DFT results

| crystal | space group | method | V/N [A^3/atom] | experiment |
|---|---|---|---|---|
| CoThCl6 | P21/c, No. 14 | r²SCAN+U+rVV10 | 25.8 | - |
| Sr2IrSiSe6 | P21, No. 4 | r2SCAN | 26.4 | - |
| Pt2Au2ZrO5 | Pmn21, No. 31 | r2SCAN | 13.3 | - |
| Hf2Mn4Zn3C3 | C2/m, No. 12 | r2SCAN | 12.5 | - |
| Sr2ThS4 | I-42d, No. 122 | r²SCAN+rVV10 | 23.8 | - |
| FeGa | P63/mmc | r2SCAN | 13.2 | FeGa (R-3m): volume 13.33 Å³/atom (diffraction) |
| Al4SiC2 | P63/mmc, No. 194 | r2SCAN | 12.5 | - |
| BaCoGaN2 | I4/mmm, No. 139 | r2SCAN | 17.3 | - |
| CaSiO3 | C2/c, No. 15 | r2SCAN | 12.5 | CaSiO3 (P-1): volume 12.56 Å³/atom (diffraction) |
| CaFe4V2O12 | R3m, No. 160 | r²SCAN+U | 12.4 | - |
| CsRuClO6 | P-1, No. 2 | r2SCAN | 19.2 | - |
| BaYNiO4 | P4/nmm, No. 129 | r²SCAN+U | 13.6 | - |